crystal & space group & case & method & remark & theoretical band gap [eV] & experimental value \\
\hline
Cd₂Hg₂S₂TeSe & Pm & - & HSE06 hybrid DFT & doubtful: the step to a band edge, which was taken from another method's bands, may not hold here & 0.00 & - \\
Ni₂OSI₂ & Pmm2 & +3.6% [010]/[001] shear strain & rev-vdW-DF2 & - & 0.00 & - \\
LuNbO4 & P-4m2 & - & DFT (PBEsol) & - & 1.37 & - \\
TaW & Cmmm & +2.4% biaxial strain parallel to (001) & DFT (PBEsol) & - & 0.00 & - \\
Sn₃SO₆ & Cmcm & pressurized to 2 GPa & HSE06@PBE & - & 2.92 & - \\
Mn3FeSb4 & P2/m & - & MS2 & - & 0.00 & - \\
WSSe & P-6m2 & - & GFN1-xTB (tight binding) & - & 1.26 & WSSe (P3m1): optical gap = 1.89 eV (film, 1 layer, 4 K, reflectance contrast and photoluminescence) \\
wurtzite aluminium antimonide & - & - & GW (G0W0 from PBE) & - & 1.46 & AlSb (phase not stated): band gap = 1.6 eV (indirect, conduction minimum near X) \\
ZrTi3O8 & C222 & +1.5% biaxial strain in the (010) plane & GFN1-xTB (tight binding) & - & 1.72 & - \\
monoclinic CoGe & C2/m & - & DFT (PBE) & - & 0.00 & CoGe (P213): band gap = 0 eV (metallic, no gap) \\
ZrGeSi₂O₈ & P2/m & +1% biaxial strain parallel to (100) & PBE0@PBE & - & 4.21 & - \\
MoH & P42/mmc & - & DFT-LDA & - & 0.00 & - \\
BaTiO₃ (barium titanium oxide) & Amm2 & pressurized to 2.5 GPa & rSCAN & - & 2.42 & BaTiO3 (P4mm) at ambient pressure: band gap = 3.2 eV \\
GeSi₂C₂Sn & Cm & +0.75% biaxial strain parallel to (100) & DFT (PBE) & - & 0.00 & - \\
LiI (lithium iodide) & P6₃mc & -1.2% biaxial strain parallel to (0001) & HSE06@PBE & - & 5.27 & LiI (P63mc): optical gap = 6.12 eV (film, exciton spectrum) \\
NbW₂MoS₈ & P3m1 & - & optB88-vdW & - & 0.00 & - \\
InAlSe₃ & Cm & - & HSE06@PBE & - & 1.32 & - \\
L12 Ni₃Fe & Pm3̄m & +2.4% biaxial strain parallel to (001) & AM05 & - & 0.00 & - \\
ordered MoSe₀.₅Te₁.₅ & P3m1 & -0.5% biaxial strain parallel to (0001) & HSE06 hybrid DFT & - & 1.08 & - \\
Ge₂SiN₄ & I4̄2d & under biaxial strain of +2% in the (001) plane, other dimensions fixed & DFT (PBE) & - & 1.71 & - \\
AuBiCl₄ & Cmmm & - & GW (G0W0 from PBE) & - & 1.80 & - \\
Sr₂ZrHfO₆ & P4/mcc & - & HSE06@PBE & - & 5.62 & - \\
KTaS₃ & R3m & pressurized to 2 GPa & PBE0 & - & 1.69 & - \\
MgCdZnO₃ & P3m1 & +4.5% [0001] uniaxial strain, lateral dimensions fixed & GW (G0W0 from PBE) & - & 0.96 & - \\
ordered In₀.₅Ga₀.₅P & P3m1 & - & GW (G0W0 from PBE) & - & 1.38 & In0.5Ga0.5P (phase not stated): band gap = 1.83 eV (p-type layer in tandem cell) \\
ordered Zr₀.₅Ti₀.₅N & P4/mmm & -2.4% biaxial strain parallel to (001) & DFT (PBE) & - & 0.00 & - \\
InS (indium(II) sulfide) & - & two-dimensional (2D) nanosheet, keeping the InSe lattice & HSE06@PBE & - & 2.00 & - \\
Hf₂TiSiO₈ & I4̄m2 & uniaxial [110] strain of +1.2% & HSE03 & - & 5.27 & - \\
MgCd₂Te₃ & P3m1 & +2% biaxial strain parallel to (0001) & WC & - & 0.86 & - \\
HfSn3O8 & Pm & -0.8% uniaxial strain along [100] & PBE0 & - & 4.49 & - \\
PbGeSi₁₀ & Cm & - & DFT (PBE) & - & 0.00 & - \\
ordered AlP₀.₅As₀.₅ & R3m & -1.5% biaxial strain parallel to (0001) & HSE06@PBE & - & 1.96 & - \\